Simulation summary

crystal; space group; functional; average volume per atom [A^3/atom]; experiment
TlWSbO6; Ima2; r2SCAN+rVV10; 15.0; -
V12Ge3Sb; Pmmm; PBEsol; 13.4; -
behierite (tantalum orthoborate); -; r2SCAN+rVV10; 8.8; volume = 8.82 Å³/atom (diffraction)
low-temperature monoclinic bismuth orthophosphate; -; r2SCAN; 12.4; BiPO4 (P21/m): volume = 13.44 Å³/atom (diffraction)
Sc5OsZn4 intermetallic; R-3m; r2SCAN; 18.0; -
CsCrO3F; Cc; r2SCAN; 19.5; -
Sc3MoN4; I-43m; HSE06; 10.8; -
HgCd3Te4; I-42m; r2SCAN+rVV10; 34.6; -
freieslebenite AgPbSbS3; -; r2SCAN+rVV10; 23.9; volume = 23.82 Å³/atom (diffraction)
calcium holmium zirconium nitride (CaHo2ZrN4); Fmm2; r2SCAN; 13.9; -
CuGeAsSe; R3m; HSE06; 21.9; -
manganese vanadium oxide (Mn2V3O8); Pca21; r2SCAN+U+rVV10; 11.0; -